{"compound": "Cu₂ZrSn", "space_group": "P6₃/mmc", "method": "LDA", "calculated electronic band gap [eV]": 0.00}
{"compound": "antimony selenide iodide", "space_group": "Pnma", "method": "HSE06", "calculated electronic band gap [eV]": 2.01, "measured": "band gap 1.66 eV"}
{"compound": "strontium cyanate", "space_group": "R3c", "method": "HSE06", "calculated electronic band gap [eV]": 5.38}
{"compound": "K2Na(BF4)3", "space_group": "P-3c1", "method": "r2SCAN+rVV10", "calculated electronic band gap [eV]": 8.68}
{"compound": "K₂Be₂O₃", "space_group": "R-3m", "method": "HSE06", "calculated electronic band gap [eV]": 3.82}
{"compound": "dipotassium peroxide", "space_group": "P6₃/mmc", "method": "r2SCAN+rVV10", "calculated electronic band gap [eV]": 2.93}
{"compound": "Ba2InSbO6", "space_group": "Fm-3m", "method": "HSE06", "calculated electronic band gap [eV]": 2.62}
{"compound": "NaNbO₂F₂", "space_group": "P2₁/c", "method": "HSE06", "calculated electronic band gap [eV]": 4.98}
{"compound": "VMoO₅(OH)", "space_group": "P1", "method": "HSE06", "calculated electronic band gap [eV]": 2.86}
{"compound": "LiPHF₅", "space_group": "P1", "method": "HSE06", "calculated electronic band gap [eV]": 9.80}
{"compound": "SrPbO₂", "space_group": "P2₁/m", "method": "rev-vdW-DF2", "calculated electronic band gap [eV]": 2.17}
{"compound": "BaCd₂", "space_group": "Imma", "method": "rev-vdW-DF2", "calculated electronic band gap [eV]": 0.00}
{"compound": "WMoSe₂S₂", "space_group": "P-6m2", "system": "start: r²SCAN", "method": "GW (G0W0@r2SCAN)", "calculated electronic band gap [eV]": 1.01, "measured": "WMoSe2S2 (alloy, P63/mmc): optical gap 1.74 eV (nanostructure, UV-Vis absorbance)"}
{"compound": "YGa₃", "space_group": "Pm-3m", "method": "r2SCAN+rVV10", "calculated electronic band gap [eV]": 0.00}
{"compound": "Lu₂AsBr₂", "space_group": "P-3m1", "method": "rev-vdW-DF2", "calculated electronic band gap [eV]": 0.00}
{"compound": "AlGeP", "space_group": "Imm2", "method": "HSE06", "calculated electronic band gap [eV]": 1.63}
{"compound": "La2IrI", "space_group": "R-3m", "method": "r2SCAN+rVV10", "calculated electronic band gap [eV]": 0.00}
{"compound": "SrCaSeS₃", "space_group": "C2", "method": "HSE06+D3", "calculated electronic band gap [eV]": 1.90}
{"compound": "NaBiP₂Se₆", "space_group": "P2₁", "method": "HSE06", "calculated electronic band gap [eV]": 2.46}
{"compound": "Pb₂GeF₈", "space_group": "C2/m", "method": "DD-r2SCANH with spin-orbit coupling", "calculated electronic band gap [eV]": 7.74}
{"compound": "VNICl₃", "space_group": "P-1", "method": "HSE06", "calculated electronic band gap [eV]": 2.39}
{"compound": "K₂PdAs₂", "space_group": "Cmcm", "method": "r2SCAN", "calculated electronic band gap [eV]": 0.95}
{"compound": "gallium(I) tetrachloroaluminate", "space_group": "I-42m", "method": "HSE06", "calculated electronic band gap [eV]": 4.95}
{"compound": "chromium(III) vanadate", "space_group": "Cmmm", "method": "HSE06", "calculated electronic band gap [eV]": 0.00, "measured": "CrVO4 (orthorhombic CrVO4-type (phase III), Cmcm): band gap 2.62 eV (powder, 300 K, optical absorption)"}
{"compound": "HfPdAu₂", "space_group": "I4/mmm", "method": "r2SCAN", "calculated electronic band gap [eV]": 0.00}
{"compound": "KTl₃Ca₄F₁₂", "space_group": "Pm", "method": "r2SCAN", "calculated electronic band gap [eV]": 5.15}
{"compound": "BaPbTeO₆", "space_group": "P312", "method": "HSE06", "calculated electronic band gap [eV]": 3.37}
{"compound": "CaLaO(BO₃)", "space_group": "P-62c", "method": "PBE0", "calculated electronic band gap [eV]": 5.82}
{"compound": "SrTa₂S₄", "space_group": "Imm2", "method": "r2SCAN", "calculated electronic band gap [eV]": 0.40}
{"compound": "NaLaPdO₃", "space_group": "C2/m", "method": "HSE06", "calculated electronic band gap [eV]": 2.22}
{"compound": "yttrium triamide", "space_group": "P2₁/c", "method": "HSE06", "calculated electronic band gap [eV]": 4.07}
{"compound": "Pr₃CBr₅", "space_group": "P-1", "method": "r2SCAN+rVV10", "remark": "4f levels left out", "calculated electronic band gap [eV]": 0.55}